DFT results

Calculations on the neutral point defect V_Sn in SnMgO₂ [P2₁/m] (supercell of 32 atoms) with GGA-PBEsol yield a mean outward NN displacement Δr around the defect of 0.215 Å and a largest atomic shift in the host crystal of 0.631 Å. With GGA-PBEsol, we obtain for TiNbC2 [P4/mmm] a Hill shear modulus of 221.9 GPa, a Hill Young's modulus E_H of 532.7 GPa, a ν (Hill average) of 0.200, an aggregate compressional wave velocity V_P of 9.533 km/s, a transverse sound velocity v_t of the polycrystalline aggregate of 5.836 km/s and a Debye temperature from elastic constants of 876.0 K. Calculations on the neutral point defect Te_Sb in a sheet of BiSbTe₃ (20-atom supercell, elemental reference states) with GGA-PBEsol yield an E_form of 0.96 eV. With PET-OMat-S (machine-learned potential), we obtain for AuInTe₂ [R3m] a ΔE_f of -0.23 eV atom⁻¹. Calculations on GaAl₃PSb₃ [Pm] with r2SCAN meta-GGA yield a hole eff. mass (directional harmonic avg.) of 0.232 m0. Calculations on the (110) surface plane of KF (potassium fluoride) [Fm-3m] (20.6 Å thin film) with GGA-PBEsol yield a mean nearest-neighbour distance of 2.609 Å, a slab thickness d between the centres of the outermost atoms of 18.60 Å and a minimum distance between any two atoms of 2.546 Å. Calculations on the (001) surface plane of SnOS [P2₁3] (11.5 Å thin film) with GGA-PBEsol yield an electron affinity of 5.23 eV. Calculations on an isolated sheet of ordered In₀.₅Ga₀.₅S [R3m] (4 monolayers) with r2SCAN+rVV10 (remark: doubtful) yield an electron affinity of 5.52 eV. Calculations on the point defect Ni_Co (site 6 of 7) in Ir₃Co₇ [P3m1] (Ni doping level: 14.3%) with r2SCAN meta-GGA yield an average DOS within approximately ±0.4 eV of the Fermi level of 0.918 states/eV per atom, a degree of spin polarisation around E_F of -37.34 %, a cell spin magnetic moment of 12.57 μ_B and a highest spin magnetic moment among all atomic sites of 1.972 μ_B. With GGA-PBEsol, we obtain for the neutral point defect S_Pb in CdPbSSe [R3m] (supercell of 28 atoms) a mean outward NN displacement Δr around the defect of -0.038 Å and a largest atomic shift in the host crystal of 0.463 Å. With GGA-PBE, we obtain for the point defect Sn_N in zinc-blende gallium nitride [F-43m] (1/27 substitution) a ΔE_sub of 7.75 eV. Calculations on the neutral point defect V_As (next to 1 Al and 3 Ga) in CuPt-ordered Ga₀.₅Al₀.₅As (28-atom supercell, elemental reference states) with PET-OMat-S (machine-learned potential) yield an E_form of 3.18 eV. With EAM (force field), we obtain for TiMo₄ [I4/m] a V/N of 15.9 A^3/atom. Calculations on NbSe₂ (niobium diselenide) [P6₃/mmc] with r2SCAN+rVV10 yield a V/N of 22.1 A^3/atom. Experiment gives it a volume of 21.44 Å³/atom (diffraction). Calculations on the (110) surface plane of zinc-blende cadmium selenide [F-43m] (8.6 Å thin film) with DFT-LDA (remark: doubtful: it includes the strain energy of another functional's geometry) yield a surface energy γ of 0.43 J/m². Calculations on an isolated sheet of As₄S₂OSe₃ with GGA-PBE yield a ΔE_f of -0.18 eV atom⁻¹. With GGA-PBE, we obtain for the (11-20) surface plane of LiNbO3-type zinc metagermanate [R3c] (5.1 Å thin film) an ionization potential (IP) of 6.77 eV. With r2SCAN meta-GGA, we obtain for the (100) surface plane of Na₄MgTe₂Cl₂ [I4/mmm] (5.9 Å thin film) a computed band gap of 2.71 eV. Calculations on P substituting for S (site 2 of 2) in Mg5S4Se [I-4m2] (25% P) with PBEsol+D3(BJ) (remark: doubtful) yield a cell spin magnetic moment of 0.333 μ_B and a highest spin magnetic moment among all atomic sites of 0.176 μ_B. Calculations on an isolated sheet of GeS₂ (germanium disulfide) [P4₂/nmc] (layer count 1) with r2SCAN+D3(BJ) yield an electron affinity of 4.02 eV. With PET-OMat-S+D3(BJ) (machine-learned potential), we obtain for the (001) surface plane of ordered Zr₀.₅Ti₀.₅O₂ [P2/c] (10.3 Å thin film) a surface energy γ of 1.24 J/m². Calculations on TaNb₃As₄O₂₀ [Pm] with GGA-PBE yield an average nearest-neighbor distance around Ta (CN = 6) of 1.980 Å and an average nearest-neighbor distance around Nb (CN = 6) of 1.978 Å. With GGA-PBE, we obtain for the point defect Ag_Pd in pyrite palladium diselenide (1/8 substitution) (remark: doubtful: it includes the strain energy of another functional's geometry) a ΔE_sub of 0.57 eV. Calculations on MoSeTe [R3m] with DFT-LDA yield a bulk modulus B of 55 GPa. Calculations on the point defect Na_Cu in CuFe₂O₄ (copper ferrite) [I4₁/amd] (1/4 substitution) with GGA-PBEsol yield a unit cell dimension a of 5.713 Å, a lattice parameter c of 8.174 Å, a mean dopant-site bond length (CN = 4) of 2.080 Å and a per-atom volume change ΔV/V_0 of 2.122 %. With PET-MAD-S 1.6 (machine-learned potential), we obtain for MgCd₂C₃N₆ [C2/m] a V/N of 12.4 A^3/atom. Calculations on In (indium) [Fm-3m] with GGA-PBE yield a unit cell dimension a of 4.789 Å, a mass density of 6.943 g/cm^3, a mean nearest-neighbour distance of 3.386 Å and a minimum distance between any two atoms of 3.386 Å. As measured, In (distorted ccp, I4/mmm) has a density of 7.31 g/cm³. Calculations on a film with its surfaces parallel to the (11-20) planes of LaGa₂ (around 8 Å in thickness) with GGA-PBE (remark: doubtful: the cell isn't fully relaxed) yield a vacuum work function of 3.86 eV. Calculations on the (111) surface of Al [Fm-3m] (7.0 Å film) with GGA-PBE yield a vacuum work function of 3.75 eV. As measured, it has a work function of 4.25 eV (single crystal, (111) face, clean surface). Calculations on a film with its surfaces parallel to the (110) planes of CoSi₂ (cobalt disilicide) (~11 Å thick, outermost Si replaced by Cu) with RPBE yield an average DOS within approximately ±0.2 eV of the Fermi level of 0.562 states/eV per atom, a degree of spin polarisation around E_F of -2.50 % and a highest spin magnetic moment among all atomic sites of 0.360 μ_B. With SevenNet-l3i5 (machine-learned potential), we obtain for LiBiHfTiO6 [R3] a ΔE_f of -2.56 eV atom⁻¹. With GGA-PBE, we obtain for In₆AlGaN₈ [Pm] an average nearest-neighbor distance around Ga (CN = 4) of 2.017 Å and an average nearest-neighbor distance around Al (CN = 4) of 1.959 Å.